GFN1-xTB (tight binding) gives Ga2AlP3 in Cm a volume of 22.1 Å³ per atom.

r²SCAN+rVV10 gives the hafnium nickel bismuth antimonide Hf4Ni4BiSb3 in #11 a volume of 20.9 Å³ per atom.

PBEsol predicts that the barium platinum phosphide Ba4PtP in #10 has a volume of 45.5 Å³ per atom.

MACE-MPA-0 (machine-learned potential) predicts that BaAg2SiS3Se in #35 has a volume of 24.3 Å³ per atom.

HSE06+D3(BJ) gives C12H8AgN5O3 in #5 (at 4.5 GPa) a volume of 9.1 Å³ per atom. Experiment gives C12H8AgN5O3 (C2) at ambient pressure a volume of 11.46 Å³/atom (293 K, diffraction).

PET-MAD-S 1.6 (machine-learned potential) predicts that the lutetium aluminum carbide LuAlC in #63 has a volume of 15.2 Å³ per atom.

r2SCAN predicts that ordered SrS0.2Se0.8 in #71 has a volume of 30.3 Å³ per atom.

PET-OMat-S (machine-learned potential) predicts that LaZnNb2O7Cl in P4/mmm has a volume of 15.3 Å³ per atom.